Simulation summary

At the DFT-PBE level, In4PAs3 [#25] (+1.2% biaxial strain parallel to (001)) shows a lattice constant a of 4.388 Å, a b-axis lattice constant of 8.789 Å, a lattice constant c of 6.040 Å, a density of 5.098 g cm⁻³, a mean NN distance of 2.644 Å and a shortest center-to-vertex distance in the P coordination polyhedron of 2.605 Å.
According to DFT-PBEsol, GaP [#166] has a lowest zone-center optical phonon frequency (negative if imaginary) of 70.33 cm⁻¹.
At the DFT-PBE level, V2CO [R-3m] (at 6 GPa) shows a calculated band gap of 0.00 eV.
According to DFT-HSE06, NaBaCeAsO6 [#216] (-4.5% biaxial strain parallel to (001)) has a calculated band gap of 4.15 eV.
At the WC level, rock-salt LiCl [Fm-3m] (-2% biaxial strain in the (001) plane) shows a directional harmonic mean hole mass ⟨1/mh*⟩⁻¹ of 1.051 m₀.
According to HSEsol, a sheet of AgBiPCl (remark: doubtful) has an E_vac − E_CBM of 3.50 eV.
At the MACE-MPA-0 (machine-learned potential) level, Rb5AuSb2 [#166] (remark: without LO-TO splitting) shows a highest phonon wavenumber at q = 0 (without LO–TO splitting) of 165 cm⁻¹.
At the PET-OMat-S (machine-learned potential) level, ScAlO3 [R3c] shows an elastic tensor component C44 of 96.68 GPa, a Poisson's ratio (Voigt–Reuss–Hill average) of 0.269, an aggregate compressional wave velocity VP of 8.808 km/s, a vt (polycrystal) of 4.951 km/s and a θD^el of 760.4 K. Measurements on ScAlO3 (perovskite, Pnma) find a longitudinal speed of sound of 10.08 km/s (isotropic aggregate value) and a transverse speed of sound of 5.72 km/s (isotropic aggregate).
According to PET-OMat-S+D3(BJ) (machine-learned potential), W2Mo2S7Se [#8] (remark: without LO-TO splitting) has a highest phonon wavenumber at q = 0 (without LO–TO splitting) of 449 cm⁻¹.
According to DFT-PBE, BaAg2ZrTe4 [#35] has a directional harmonic mean hole mass ⟨1/mh*⟩⁻¹ of 0.573 m₀, a shear modulus (VRH average) of 8.73 GPa, a VRH Young's modulus of 22.61 GPa, a Poisson's ratio (Voigt–Reuss–Hill average) of 0.295 and an aggregate compressional wave velocity VP of 2.320 km/s.
At the SevenNet-0 (machine-learned potential) level, HfWN2 [#156] shows an elastic tensor component C44 of 80.21 GPa, a Poisson's ratio (Voigt–Reuss–Hill average) of 0.355, an aggregate compressional wave velocity VP of 5.647 km/s, a vt (polycrystal) of 2.675 km/s and a θD^el of 405.8 K.
At the MS2 level, Mg2TiO4 [#227] (same cell size and shape as Mg2SiO4) shows a CBM effective mass of 2.04 m₀.
According to PBE0@PBE, ZnI2O6 [#4] (ε_biax = +1.5% in the (001) plane, all other strains zero) (remark: doubtful: the k-points may have missed a band edge, or a crossing of bands) has a calculated band gap of 5.61 eV. When unstrained ZnI2O6 (P21) is measured, the optical gap is 3.9 eV (at room temperature, by optical absorption).
At the PBE0 level, Mg2SeS [#123] shows a calculated band gap of 3.81 eV.
According to DFT-PBE, HfPtS4 [P2/m] (-2.4% biaxial strain in the (100) plane) has a CBM effective mass of 0.43 m₀.
According to DFT-PBEsol, Sr2TiSnO6 [#225] (remark: doubtful) has a CBM effective mass of 3.06 m₀.
According to HSE06@PBE, InGa3N4 [#38] (-0.5% biaxial strain parallel to (010)) has a calculated band gap of 1.76 eV. In experiments on InGa3N4 (alloy, P63mc), the band gap is 2.55 eV (film, 105 nm, 295 K, optical transmission).
According to MACE-MPA-0 (machine-learned potential), MgCu4S5 [R3m] has a shear modulus (VRH average) of 17.18 GPa, a VRH Young's modulus of 47.47 GPa, an elastic tensor component C11 of 96.06 GPa, an elastic tensor component C12 of 59.30 GPa, an elastic tensor component C13 of 46.27 GPa and an elastic tensor component C33 of 104.1 GPa.
At the DFT-PBEsol level, HfTe2 [#164] shows a density of 8.387 g cm⁻³, a mean NN distance of 2.860 Å, a lattice constant a of 3.872 Å, a lattice constant c of 6.613 Å and a mean bond length between the Hf site and its 6 nearest neighbours of 2.860 Å. Experimentally, HfTe2 (P-3m1) has a = 3.951, c = 6.658 Å.
At the rSCAN level, Pt3CdO6 [#65] shows a CBM effective mass of 2.60 m₀.
At the revTPSS level, NaLiTaNbO6 [#146] shows a directional harmonic mean hole mass ⟨1/mh*⟩⁻¹ of 2.582 m₀.
At the optB88-vdW level, IrPtNi6Si8 [#6] (ε_biax = +2.4% in the (001) plane, all other strains zero) shows a calculated band gap of 0.00 eV.
At the DFT-PBE level, Ge2SSe3 [#5] (+0.8% strain applied along the [001] axis) shows a longest Ge–neighbour distance in the first coordination sphere of 2.402 Å and a mean lateral strain ε_lat of -0.120 %.
At the DFT-PBEsol level, SrHF [#216] (-1.5% biaxial strain parallel to (001)) shows a static dielectric constant κ of 7.8.